Compound; Symmetry; lab value; Functional; Index of refraction (n); Birefringence
rhombohedral BiAlO3; R3c; -; r2SCAN, of the electrons alone, at long wavelengths; 2.330; 0.062
Bi12GeO20; I23; refractive index 2.55; r2SCAN, of the electrons alone, at long wavelengths; 2.381; 0.000